[HSE] wurtz-stannite MgCu2SiS4, (010) in-plane biaxial strain of -3.6%: theoretical lowest direct bandgap = 3.284 eV [experimental value: unstrained MgCu2SiS4 (Pmn21): band gap 3.2 eV (powder, UV/Vis/NIR diffuse reflectance)]
[GLLB-SC] Zn3PI3 in Pm: theoretical lowest direct bandgap = 3.193 eV
[TASK] ScInY2N4 in C2/m: theoretical lowest direct bandgap = 2.309 eV
[BLYP] monoclinic RuPSe in P2_1/c, monoclinic, (001) in-plane biaxial strain of +0.75% (remark: doubtful: the gap is so narrow that the bands may be crossed or inverted): theoretical lowest direct bandgap = 0.582 eV
[r²SCAN] tetragonal Cd2PAt in I-42d, tetragonal: theoretical lowest direct bandgap = 1.135 eV
[HSE] ZnO in F-43m, +3% uniaxial strain along [001]: theoretical lowest direct bandgap = 2.174 eV [experimental value: unstrained ZnO (zinc blende, F-43m): band gap 3.27 eV]
[CAM-B3LYP] MgZn3W4O16 in P2: theoretical lowest direct bandgap = 7.655 eV
[GW (G0W0 from r2SCAN)] hexagonal Ga2TeSe in P-6m2, hexagonal, [11-20] axis strained uniaxially by +2.4%: theoretical lowest direct bandgap = 1.071 eV [experimental value: GaTe0.5Se0.5 (alloy, monoclinic, C2/m): band gap 1.8 eV (nanostructure, photoluminescence)]
[r²SCAN] rhombohedral MgLaLuSiO6 in R3, rhombohedral: theoretical lowest direct bandgap = 5.647 eV
[HSE] MgGeP2 in P-4m2, -1.5% uniaxial strain along [100], other dimensions held: theoretical lowest direct bandgap = 1.086 eV, energy relative to the unstrained structure = 2.276 meV/atom, σ_uniaxial (tensile > 0) = -2.169 GPa [experimental value: unstrained MgGeP2 (sphalerite, F-43m): band gap 2.0 eV]
[PBEsol+U] orthorhombic Hf2GeTiO8 in Cmm2, orthorhombic: theoretical lowest direct bandgap = 2.183 eV
[r2SCAN50] triclinic Ga2AsPSe6Te2 in P1, triclinic: theoretical lowest direct bandgap = 3.415 eV
[HSE06+D3] rhombohedral AlCl3 in R-3, rhombohedral, under 6 GPa: theoretical lowest direct bandgap = 6.992 eV
[rVV10] trigonal Li2HfBr6 in P-31m, trigonal: theoretical lowest direct bandgap = 3.060 eV
[AK13] Ga3B2As5 in R3m: theoretical lowest direct bandgap = 0.448 eV
[HSE] triclinic Ge3Se4O2 in P1, triclinic, +2.4% biaxial strain parallel to (010), zero out-of-plane strain: theoretical lowest direct bandgap = 2.352 eV
[HSE] trigonal GaBP2 in P3m1, trigonal, +3% biaxial strain parallel to (0001), zero out-of-plane strain: theoretical lowest direct bandgap = 1.021 eV, energy relative to the unstrained structure = 23.03 meV/atom, average in-plane stress (tensile positive) = 7.320 GPa
[GGA-PBEsol] CsLiAuBi in Ama2: theoretical lowest direct bandgap = 0.296 eV
[DD-r2SCANH] pyrite-type SiN2: theoretical lowest direct bandgap = 7.928 eV
[HSE] monoclinic Li2Pb2Se3 in C2/m, monoclinic: theoretical lowest direct bandgap = 1.726 eV
[DD-RSH-CAM] monoclinic Cd2Zn3O5 in Cm, monoclinic: theoretical lowest direct bandgap = 2.447 eV [experimental value: Cd0.4Zn0.6O (alloy, wurtzite, P63mc): optical gap 2.95 eV (direct, electrodeposited polycrystalline film, optical transmission)]
[HSE06+D3(BJ)] W2MoS6 in Cm, +2.4% biaxial strain in the (001) plane: theoretical lowest direct bandgap = 1.986 eV, energy relative to the unstrained structure = 10.30 meV/atom, average in-plane stress (tensile positive) = 3.884 GPa
[PBEsol+D3(BJ)] BaCdH2O2F2 in Pm: theoretical lowest direct bandgap = 3.142 eV
[HSE] trigonal HfZr2SiC4 in P3m1, trigonal, (11-20) in-plane biaxial strain of +1.5%: theoretical lowest direct bandgap = 1.698 eV
[HSE] tetragonal Mg4SSe2Te in P-4m2, tetragonal, +1.6% axial strain along [110] at fixed cross-section: theoretical lowest direct bandgap = 2.970 eV
[RS-DDH] GeSiC2 in P-4m2, +2% biaxial strain in the (001) plane: theoretical lowest direct bandgap = 2.578 eV
[GW (G0W0 from r2SCAN)] 1:2 ordered perovskite Ba3MgTa2O9: theoretical lowest direct bandgap = 5.385 eV
[AK13] trigonal GaAl2P2As in P3m1, trigonal, +2% axial strain along [11-20] at fixed cross-section: theoretical lowest direct bandgap = 2.329 eV
[r2SCAN0] BaCu2O4 in I41/a: theoretical lowest direct bandgap = 3.187 eV
[PBE0-1/3] Cs2O in Fm-3m, on the lattice of Rb2O: theoretical lowest direct bandgap = 4.444 eV [experimental value: unstrained Cs2O (R-3m): smallest direct gap 2.2 eV (powder, 4.2 K, optical absorption)]
[GW (G0W0 from r2SCAN)] monoclinic Mg2Pb4S3Se3 in Cm, monoclinic: theoretical lowest direct bandgap = 1.116 eV
[revM06] orthorhombic Al3N2P in Imm2, orthorhombic, (001) in-plane biaxial strain of +1.6%: theoretical lowest direct bandgap = 2.173 eV